Crystal & Symmetry & System & Method & V/N [Å3/atom] & experiment \\
\hline
hexagonal V$_{4}$Hf$_{9}$As & P6$_{3}$/mmc, hexagonal & - & PBE & 19.5 & - \\
monoclinic Au$_{4}$Ni$_{3}$ & Cm, monoclinic & FM state & WC & 14.5 & - \\
monoclinic Sn$_{4}$GePb$_{7}$ & Cm, monoclinic & - & SevenNet-0 (machine-learned potential) & 39.9 & - \\
trigonal NbNBr & P$\bar{3}$m1, trigonal & - & LDA & 16.8 & - \\
trigonal Cu$_{2}$CdO$_{3}$ & P3m1, trigonal & (0001) biaxial strain, ε = +1.6% & SevenNet-l3i5 (machine-learned potential) & 13.6 & - \\
rhombohedral AlIn$_{2}$ScO$_{6}$ & R3, rhombohedral & R3-type order, 58% pairs of dissimilar atoms & PBEsol & 11.3 & - \\
HfTiSiGe & Pm & - & SevenNet-0 (machine-learned potential) & 16.7 & - \\
MoP & P-6m2 & - & WC & 14.3 & volume = 14.35 Å³/atom (diffraction) \\
gamma''-FeN & - & (001) biaxial strain, ε = -2.4% & r²SCAN & 9.2 & unstrained FeN (F-43m): volume = 9.99 Å³/atom (diffraction) \\
tetragonal Ga$_{2}$InP$_{2}$Sb & I$\bar{4}$m2, tetragonal & - & PET-OMat-S (machine-learned potential) & 25.7 & - \\
monoclinic SnMgGe$_{2}$Sb$_{4}$ & Cm, monoclinic & - & LDA & 25.1 & - \\
orthorhombic Ti$_{3}$CN$_{2}$ & Cmcm, orthorhombic & - & GFN1-xTB (tight binding) & 9.4 & - \\